Computed values

crystal; symmetry; measured; theory; average volume per atom [A^3/atom]
NbTi2C3; Immm; -; r²SCAN; 10.5
TlAsO2; Pca21; -; r2SCAN+rVV10; 18.4
ScAuSe2; R-3m; -; r²SCAN; 26.1
zinc-blende CdS; F-43m; volume = 24.81 Å³/atom (diffraction); r2SCANh; 25.3
FeLi4Si2O7; Cc; -; r2SCAN+U; 10.1
barium indium niobate; Fm-3m; -; r2SCANh; 14.2
Al3BaSi; I4mm; -; r2SCAN+rVV10; 22.3
Al2Pd; Fm-3m; -; r²SCAN; 17.1
SrCaGe; Pnma; volume = 30.77 Å³/atom (diffraction); r²SCAN; 30.5
InCuPr; P-62m; -; r2SCAN+rVV10; 22.5
CuRh2Th; P4/mmm; -; r²SCAN; 17.0
GaMg4Na; Pmma; -; r²SCAN; 24.3
Y3Sb2Te; P-3m1; -; r²SCAN; 29.8
Nb2HgO6; Pbcn; -; HSE06; 12.5
Hf3Fe8Ga; R3m; -; r²SCAN; 14.0
Mg2NF; I41/amd; volume = 11.00 Å³/atom (diffraction); r²SCAN; 10.9
TbMn4Si2; Cmmm; -; r²SCAN; 15.6
W7Nb; P4/mmm; -; r²SCAN; 16.1
manganese tetraboride; Pnnm; MnB4 (C2/m): volume = 7.33 Å³/atom (diffraction); r²SCAN; 7.2
monoclinic NbTe2; C2/m; volume = 26.20 Å³/atom (diffraction); vdW-DF3-opt2; 26.0
Bi8Te3; R-3m; -; HSE06; 34.9
Hg4OS3; P-43m; -; r²SCAN; 23.7
In3SbS6; P21/m; -; r2SCAN+rVV10; 24.1
Os2Mg3P2; C2/m; -; r²SCAN; 16.6